{"compound": "trigonal In3GaPAs3", "space_group": "#156", "method": "r2SCAN", "volume per atom [Å³ per atom]": 26.4}
{"compound": "monoclinic Al2Ga3P3Se3", "space_group": "#6", "method": "LDA", "volume per atom [Å³ per atom]": 21.7}
{"compound": "tetragonal KCuO", "space_group": "#139", "system": "+1.5% biaxial strain parallel to (001)", "method": "SevenNet-l3i5 (machine-learned potential)", "volume per atom [Å³ per atom]": 20.7, "experiment": "unstrained KCuO (I4/mmm): volume 19.82 Å³/atom (diffraction)"}
{"compound": "rhombohedral NbMoCN", "space_group": "#160", "system": "at a pressure of 2.5 GPa", "method": "TPSS", "volume per atom [Å³ per atom]": 10.9}
{"compound": "cubic barium aluminum niobate (Ba2AlNbO6)", "space_group": "#225", "method": "PET-OMAD-S (machine-learned potential)", "volume per atom [Å³ per atom]": 12.6}
{"compound": "cubic Cs2Pb2O3", "space_group": "#199", "method": "HSE06", "volume per atom [Å³ per atom]": 27.6}
{"compound": "tetragonal Mg3CdSe4", "space_group": "#115", "method": "r2SCAN", "volume per atom [Å³ per atom]": 26.9}
{"compound": "hexagonal Ti6BSi2", "space_group": "#189", "method": "r²SCAN+rVV10", "volume per atom [Å³ per atom]": 14.5, "experiment": "volume 14.86 Å³/atom (diffraction)"}